Computed values

## ZrO₂:Ca (Pca2₁, 3.12% cation-site substitution, 1.56% of O sites vacant for charge balance), (111) film, +2% biaxial strain, one Zr₃₁CaO₆₃ SQS
LDA results
remark: not checked against measurements
a-axis lattice parameter: 5.250 Å
lattice constant b: 5.063 Å
c: 5.079 Å

## perovskite-phase CaZrO₃, (110)-oriented film under 0% biaxial strain, space group P-1, pseudocubic setting with a ≤ b
LDA results
remark: not checked against measurements
cell length a: 3.948 Å
lattice parameter b: 3.961 Å
lattice constant c: 3.954 Å
V/f.u.: 61.81 Å^3
⟨B–X–B⟩ angle (B = octahedral cation, X = bridging anion): 144.1 degrees
maximum deviation of the cell angles from 90°: 1.0 degrees

## Ca and Hf co-doped wurtzite GaN (8.33% and 8.33% of cation sites, respectively), (0001) film, 0% biaxial strain, one Ga₄₀Ca₄Hf₄N₄₈ SQS
PBEsol results
remark: not checked against measurements
a-axis lattice parameter: 3.266 Å
c: 5.230 Å

## layered Ruddlesden-Popper perovskite Ba₄Hf₃O₁₀, I4/mmm, fully optimized at zero pressure, axes referred to the Ruddlesden-Popper aristotype, a ≤ b
LDA results
remark: this method missed its lab check; its symmetry isn't settled
cell length a: 4.125 Å
lattice parameter b: 4.125 Å
lattice constant c: 29.694 Å
V/f.u.: 252.67 Å^3

## rock salt-type GaN:Lu (8.33% of cations), unstressed, disorder represented by a single Ga₄₄Lu₄N₄₈ quasirandom cell
r2SCAN results
remark: not checked against measurements
a-axis lattice parameter: 4.274 Å

## Pd₅AlI₂ (space group I4/mmm)
r2SCAN results
remark: without dispersion, so weakly bound layers or chains may lie too far apart
a-axis length: 4.072 Å
lattice constant c: 20.483 Å
expt.: a = 4.052, c = 19.559 Å (diffraction)

## rs-Al₀.₆₇Sc₀.₃₃N doped with 12.5% O (anion-site basis) and containing 4.17% compensating cation vacancies (cation-site basis), unstressed, disorder represented by a single Al₃₀Sc₁₆N₄₂O₆ quasirandom cell
r²SCAN+rVV10 results
remark: not checked against measurements
a-axis lattice parameter: 4.210 Å

## MoSi2-type Ti2Pd (space group I4/mmm)
PBEsol results
a-axis length: 3.086 Å
lattice constant c: 9.795 Å
expt.: a = 3.09, c = 10.054 Å (diffraction)

## planar-constrained hexagonal h-AlN with 33.3% of the cations replaced by In, unstressed, disorder represented by a single Al₃₂In₁₆N₄₈ quasirandom cell
PBEsol results
remark: not checked against measurements
a-axis lattice parameter: 3.433 Å
c: 4.497 Å

## GaN (space group P63mc), wurtzite structure, under a constant hydrostatic pressure of 4 GPa
RPBE results
a-axis length: 3.220 Å
lattice constant c: 5.243 Å

## layered hexagonal AlN co-doped with 6.25 cat% Zn and 2.08 cat% Mo, held flat, unstressed, disorder represented by a single Al₄₄Zn₃MoN₄₈ quasirandom cell
LDA results
remark: not checked against measurements
a-axis lattice parameter: 3.283 Å
c: 4.157 Å

## TiO₂ (rutile), (100) film clamped to the lattice of IrO2, space group Pnn2, the ideal rutile cell's axes
PBEsol results
remark: not checked against measurements
cell length a: 4.543 Å
lattice parameter b: 4.472 Å
lattice constant c: 3.154 Å
V/f.u.: 32.04 Å^3

## cadmium-doped wurtzite ZnO (8.33% of cation sites), unstressed, disorder represented by a single Zn₄₄Cd₄O₄₈ quasirandom cell
PBEsol results
remark: not checked against measurements
a-axis lattice parameter: 3.259 Å
c: 5.251 Å

## Hf₀.₅Zr₀.₅O₂:La (Pca2₁, 6.25% cation-site substitution, 1.56% of O sites vacant for charge balance), (111) film, +2% biaxial strain, one Hf₁₅Zr₁₅La₂O₆₃ SQS
LDA results
remark: not checked against measurements
a-axis lattice parameter: 5.263 Å
lattice constant b: 5.065 Å
c: 5.091 Å

## RhSe2 (space group Pnma), axes b < c < a
r2SCAN results
a-axis length: 21.104 Å
lattice parameter b: 3.730 Å
lattice constant c: 5.995 Å

## scandium-doped wurtzite AlN (25% of cation sites), (0001) film, +2% biaxial strain, one Al₃₆Sc₁₂N₄₈ SQS
PBEsol results
remark: not checked against measurements
a-axis lattice parameter: 3.291 Å
c: 4.864 Å